compound & symmetry & system & theory & result & experiment \\
\hline
rock-salt titanium monocarbide & - & - & PBEsol & length of lattice vector a 4.293 Å; mass density 5.028 g/cm³; average nearest-neighbour interatomic distance 2.146 Å & a = 4.325 Å (fcc rocksalt, ceramic, X-ray diffraction), density = 4.93 g/cm³ (face-centred cubic, 298 K) \\
CsRbSnCl6 & F-43m & - & PBEsol & length of lattice vector a 10.22 Å; mass density 3.417 g/cm³; average nearest-neighbour interatomic distance 2.708 Å & - \\
C15 lanthanum dialuminide & - & under 1.5 GPa & PBEsol & length of lattice vector a 8.008 Å; mass density 4.989 g/cm³; average nearest-neighbour interatomic distance 2.994 Å; minimum distance from La to its nearest neighbors 3.320 Å; distance from La to its farthest first-shell neighbor 3.468 Å; volume change -1.995 % & LaAl2 (Fd-3m) at ambient pressure: a = 8.148 Å (X-ray diffraction), density = 4.74 g/cm³ (X-ray density) \\
hafnium tungsten titanium oxide (HfW$_2$TiO$_8$) & Pmmm, orthorhombic & (010) in-plane biaxial strain of -2.4% & r²SCAN & length of lattice vector a 2.887 Å; cell parameter along the b axis 6.774 Å; c 6.750 Å; mass density 9.082 g/cm³; average nearest-neighbour interatomic distance 1.977 Å; minimum distance from O to its nearest neighbors 1.963 Å & - \\
Ca4Ni6WO16 & Fmm2 & - & PBE+U & length of lattice vector a 13.66 Å; cell parameter along the b axis 13.66 Å; c 9.654 Å & - \\
ruthenium antimonide (Ru$_3$Sb$_4$) & C2/m, monoclinic & under uniaxial strain of +0.75% in the [010] direction & PBEsol & length of lattice vector a 12.44 Å; cell parameter along the b axis 4.133 Å; c 5.512 Å; mass density 9.580 g/cm³; average nearest-neighbour interatomic distance 2.634 Å; minimum distance from Sb to its nearest neighbors 2.585 Å & - \\
samarium manganese oxide (Sm$_2$Mn$_2$O$_7$) & Fd$\bar{3}$m, cubic & - & PBE+U & length of lattice vector a 10.18 Å & - \\
C15 ZrFe$_2$ & - & - & PBEsol & length of lattice vector a 6.921 Å; mass density 8.131 g/cm³; average nearest-neighbour interatomic distance 2.588 Å & a = 7.04 Å (MgCu2 type (C15)), density = 7614 kg/m³, or 7.614 g/cm³ (C15 Laves, polycrystal, theoretical density from lattice constant, XRD) \\
WMoS$_2$Te$_2$ & P3m1, trigonal & under uniaxial strain of +0.8% in the [1$\bar{1}$00] direction & rev-vdW-DF2 & length of lattice vector a 3.367 Å; c 13.26 Å; mass density 7.679 g/cm³; average nearest-neighbour interatomic distance 2.532 Å; minimum distance from Mo to its nearest neighbors 2.435 Å; distance from Mo to its farthest first-shell neighbor 2.723 Å & - \\
magnesium zinc sulfide (Mg$_2$Zn$_3$S$_5$) & R3m, rhombohedral & - & PBE & length of lattice vector a 3.919 Å; c 48.15 Å; mass density 3.152 g/cm³; average nearest-neighbour interatomic distance 2.378 Å & - \\
Fe-Co compound FeCo$_3$ & Pmmm, orthorhombic & under uniaxial strain of +1% in the [010] direction & PBEsol & length of lattice vector a 2.458 Å; cell parameter along the b axis 3.509 Å; c 4.917 Å; mass density 9.109 g/cm³; average nearest-neighbour interatomic distance 2.437 Å; minimum distance from Fe to its nearest neighbors 2.458 Å & - \\
Mg$_2$LaTe$_3$F & P$\bar{6}$m2, hexagonal & (0001) in-plane biaxial strain of +0.8% & PBEsol & length of lattice vector a 4.256 Å; c 11.16 Å; mass density 5.588 g/cm³; average nearest-neighbour interatomic distance 2.810 Å; minimum distance from Mg to its nearest neighbors 2.942 Å; distance from Mg to its farthest first-shell neighbor 2.984 Å & - \\
Ta3NbS8 & Pmm2 & - & PBE+D3(BJ) & length of lattice vector a 3.299 Å; cell parameter along the b axis 11.66 Å; c 5.724 Å; mass density 6.732 g/cm³; average nearest-neighbour interatomic distance 2.463 Å; minimum distance from Ta to its nearest neighbors 2.455 Å & - \\
cobalt technetium oxide (Co$_2$Tc$_2$O$_7$) & I4$_1$/amd, tetragonal & - & PBE+U & length of lattice vector a 7.046 Å; c 10.02 Å & - \\
Ba2CrMnO6 & Fm-3m & - & PBE+U & length of lattice vector a 7.955 Å & - \\
Sr$_2$NCl (strontium nitride chloride) & R$\bar{3}$m, rhombohedral & - & PBE & length of lattice vector a 3.913 Å; c 21.33 Å; mass density 3.958 g/cm³; average nearest-neighbour interatomic distance 2.763 Å & a = 3.889, c = 20.898 Å (diffraction) \\
LaNiZn & P-62m & - & PBE & length of lattice vector a 7.289 Å; c 3.942 Å; mass density 7.222 g/cm³; average nearest-neighbour interatomic distance 2.772 Å & a = 7.285, c = 3.938 Å (single crystal, single-crystal diffraction) \\
InAl3O6 & R3 & - & PBE & length of lattice vector a 5.005 Å; c 13.46 Å; mass density 4.978 g/cm³; average nearest-neighbour interatomic distance 1.911 Å & - \\
Ru-Al-Co compound RuAl$_2$Co & Fm$\bar{3}$m, cubic & under 20 GPa & PBEsol & length of lattice vector a 5.655 Å; mass density 7.857 g/cm³; average nearest-neighbour interatomic distance 2.449 Å; minimum distance from Al to its nearest neighbors 2.449 Å; distance from Al to its farthest first-shell neighbor 2.449 Å; volume change -7.875 % & - \\
yttrium scandium indium nitride (YSc$_2$In$_2$N$_5$) & R3m, rhombohedral & (0001) in-plane biaxial strain of +1.6% & LDA & length of lattice vector a 3.309 Å; c 39.03 Å; mass density 6.440 g/cm³; average nearest-neighbour interatomic distance 2.293 Å; minimum distance from In to its nearest neighbors 2.312 Å; distance from In to its farthest first-shell neighbor 2.337 Å & - \\
Zn$_{2}$Ga$_{2}$InAlO$_{8}$ & Pm & - & PBEsol & length of lattice vector a 5.602 Å; cell parameter along the b axis 3.208 Å; c 8.733 Å; mass density 5.841 g/cm³; average nearest-neighbour interatomic distance 1.940 Å; β (conventional cell) 102.0 degrees & - \\
MoSTe & Pm, monoclinic & - & rev-vdW-DF2 & length of lattice vector a 5.766 Å; cell parameter along the b axis 3.346 Å; c 13.54 Å; mass density 6.500 g/cm³; average nearest-neighbour interatomic distance 2.517 Å; β (conventional cell) 90.01 degrees & - \\
SnWS$_3$Se & P3m1, trigonal & (0001) in-plane biaxial strain of +2% & r²SCAN+D3(BJ) & length of lattice vector a 3.470 Å; c 12.31 Å; mass density 6.179 g/cm³; average nearest-neighbour interatomic distance 2.540 Å; minimum distance from Sn to its nearest neighbors 2.569 Å; distance from Sn to its farthest first-shell neighbor 2.575 Å & - \\
MgNi$_2$Ge$_2$O$_8$ & P$\bar{3}$c1, trigonal & - & PBE+U & length of lattice vector a 5.199 Å; c 14.52 Å & - \\
Y2Sc2AlInN6 & P2/m & -3% biaxial strain in the (001) plane & r²SCAN & length of lattice vector a 5.506 Å; cell parameter along the b axis 3.197 Å; c 8.025 Å; mass density 5.801 g/cm³; average nearest-neighbour interatomic distance 2.237 Å; minimum distance from N to its nearest neighbors 2.158 Å & - \\
baddeleyite titania & - & - & r²SCAN & length of lattice vector a 4.810 Å; cell parameter along the b axis 4.876 Å; c 5.038 Å; mass density 4.557 g/cm³; average nearest-neighbour interatomic distance 1.918 Å; β (conventional cell) 99.84 degrees & density = 4.72 g/cm³ (akaogiite) \\
rhodium boride (Rh$_5$B$_4$) & P6$_3$/mmc, hexagonal & - & r²SCAN & length of lattice vector a 3.322 Å; c 20.32 Å; mass density 9.542 g/cm³; average nearest-neighbour interatomic distance 2.125 Å; minimum distance from Rh to its nearest neighbors 2.071 Å; distance from Rh to its farthest first-shell neighbor 2.291 Å & a = 3.306, c = 20.394 Å (hexagonal), density = 9.6 g/cm³ (hexagonal, theoretical density from lattice) \\
orthorhombic magnesium germanium nitride & - & (100) in-plane biaxial strain of +1% & LDA & length of lattice vector a 5.416 Å; cell parameter along the b axis 6.628 Å; c 5.185 Å; mass density 4.460 g/cm³; average nearest-neighbour interatomic distance 1.906 Å; minimum distance from N to its nearest neighbors 1.848 Å & MgGeN2 (Pna21): a = 5.502, b = 6.625, c = 5.184 Å (293 K, powder XRD, on the paper's own axes); unstrained MgGeN2 (Pna21): density = 4.41 g/cm³ (X-ray density, X-ray powder diffraction) \\
Ge$_2$Si & Cmcm, orthorhombic & - & PBE & length of lattice vector a 3.994 Å; cell parameter along the b axis 20.71 Å; c 6.574 Å; mass density 4.235 g/cm³; average nearest-neighbour interatomic distance 2.414 Å; shortest distance between silicon and a neighbouring atom 2.384 Å & - \\
Ga & Cmce & -1.5% biaxial strain in the (001) plane & PBEsol & length of lattice vector a 4.431 Å; cell parameter along the b axis 7.532 Å; c 4.563 Å; mass density 6.082 g/cm³; average nearest-neighbour interatomic distance 2.472 Å; minimum distance from Ga to its nearest neighbors 2.472 Å & Ga (A11, Cmce): a = 4.52 Å (293 K, on the paper's own axes); unstrained Ga (α, Cmce): density = 5.9 g/cm³ \\
GeBi$_2$Se$_2$Te$_2$ & I$\bar{4}$m2, tetragonal & under 4 GPa & PBE & length of lattice vector a 5.901 Å; c 11.81 Å; mass density 7.299 g/cm³; average nearest-neighbour interatomic distance 2.905 Å; minimum distance from Se to its nearest neighbors 2.949 Å; distance from Se to its farthest first-shell neighbor 2.951 Å & - \\
K$_2$PtSeS & Pmmm, orthorhombic & (001) in-plane biaxial strain of -1.6% & LDA & length of lattice vector a 3.593 Å; cell parameter along the b axis 6.900 Å; c 9.434 Å; mass density 5.457 g/cm³; average nearest-neighbour interatomic distance 2.707 Å; minimum distance from Pt to its nearest neighbors 2.351 Å & - \\